DFT results

cubic CuFe3 (Pm-3m) by PBEsol+SOC -> total magnetic moment per atom 1.52 Bohr magnetons per atom
Ni6IrPt (P4/mmm) by TM -> total magnetic moment per atom 0.66 Bohr magnetons per atom
orthorhombic CuSr2F6 (Cmce), uniaxially strained by +1% along [100], zero transverse strain by r2SCAN -> total magnetic moment per atom 0.11 Bohr magnetons per atom
tetragonal CuAg2CaF8 (I-4), at the lattice parameters of BaAg2CuF8 by LDA -> total magnetic moment per atom 0.00 Bohr magnetons per atom
orthorhombic Pd2Co (Immm), magnetic configuration: parallel by r2SCAN -> total magnetic moment per atom 0.95 Bohr magnetons per atom
cubic Fe7Co (Fm-3m) by PBEsol+SOC -> total magnetic moment per atom 2.47 Bohr magnetons per atom
tetragonal Bi2Fe (I4/mcm), up-down-up-down spin configuration by rev-vdW-DF2 -> total magnetic moment per atom 0.00 Bohr magnetons per atom
FePt2Ni (P4/mmm) by PBEsol -> total magnetic moment per atom 1.00 Bohr magnetons per atom
RbCrSe2 (R-3m), spins parallel by PBEsol+U -> total magnetic moment per atom 0.75 Bohr magnetons per atom
orthorhombic NiFe7 (Pmmm), (100) biaxial strain, ε∥ = +2%, ε⊥ = 0 by PBEsol -> total magnetic moment per atom 2.24 Bohr magnetons per atom
trigonal Hf3VS4Te4 (P3m1), under +2.4% shear between [11-20] and [0001] by mBEEF -> total magnetic moment per atom 0.10 Bohr magnetons per atom
Pt3Ni5 (R-3m), at 2.5 GPa by PBEsol -> total magnetic moment per atom 0.53 Bohr magnetons per atom
monoclinic VCsAs2O7 (C2) by CAM-B3LYP -> total magnetic moment per atom 0.18 Bohr magnetons per atom
tetragonal Ga2CuIr2FeTi2 (P-4m2), ε_biax = -1.5% in the (001) plane by vdW-DF-cx -> total magnetic moment per atom 0.04 Bohr magnetons per atom
cubic Co3Fe (Pm-3m), at the lattice parameters of TiCo3 by PBEsol (remark: doubtful) -> total magnetic moment per atom 1.89 Bohr magnetons per atom
tetragonal Ga3Np (P4/mmm), uniaxially strained by +2.25% along [110] by LDA (remark: not the ground state) -> total magnetic moment per atom 0.00 Bohr magnetons per atom
tetragonal FeCaSrGeO6 (I-4m2) by TM -> total magnetic moment per atom 0.40 Bohr magnetons per atom
rhombohedral CoBaC2O6 (R-3m), alternating spin-up and spin-down (10-10) planes by r2SCAN -> total magnetic moment per atom 0.00 Bohr magnetons per atom
tetragonal SnCuCo (I4mm), at 8 GPa by PBEsol+SOC -> total magnetic moment per atom 0.22 Bohr magnetons per atom
tetragonal Cu2Cr (I4/mmm), at the lattice parameters of CrAu2 by rev-vdW-DF2 -> total magnetic moment per atom 0.00 Bohr magnetons per atom
tetragonal Sn2Cr5V (P-4m2), at the lattice parameters of VMo5Sn2 by r2SCAN (remark: doubtful) -> total magnetic moment per atom 0.43 Bohr magnetons per atom
Sc2MnIr3 (P-3m1) by PBEsol -> total magnetic moment per atom 0.72 Bohr magnetons per atom
tetragonal Zn2MnMgN (P4/mmm), at the lattice parameters of MgMnNi2N by LDA+SOC -> total magnetic moment per atom 0.24 Bohr magnetons per atom
MnCu2Sb (Fm-3m) by LDA -> total magnetic moment per atom 0.94 Bohr magnetons per atom
cubic RuTi3 (Fm-3m) by SCAN -> total magnetic moment per atom 0.75 Bohr magnetons per atom
L21 AlCo2Mn, ε_biax = -1.6% in the (110) plane by PBEsol -> total magnetic moment per atom 1.00 Bohr magnetons per atom [experiment: unstrained AlCo2Mn (Fm-3m): saturation moment per atom 1.018 μB]
Mo2Ir3Co3 (Pm), +1% uniaxial strain along [100] by PBEsol -> total magnetic moment per atom 0.13 Bohr magnetons per atom
rhombohedral ReCaF6 (R-3m) by PBEsol+SOC -> total magnetic moment per atom 0.36 Bohr magnetons per atom
rhombohedral CrMo3N4 (R-3m) by PBEsol (remark: doubtful) -> total magnetic moment per atom 0.33 Bohr magnetons per atom
monoclinic FeMn3Ge2F12 (C2) by SCAN+rVV10 -> total magnetic moment per atom 1.06 Bohr magnetons per atom
cubic NiPtFe6 (Fm-3m) by r2SCAN -> total magnetic moment per atom 2.25 Bohr magnetons per atom
MnPt3Co2 (Pm), on the lattice of MnFe3Co2 by v2-sregTM -> total magnetic moment per atom 0.73 Bohr magnetons per atom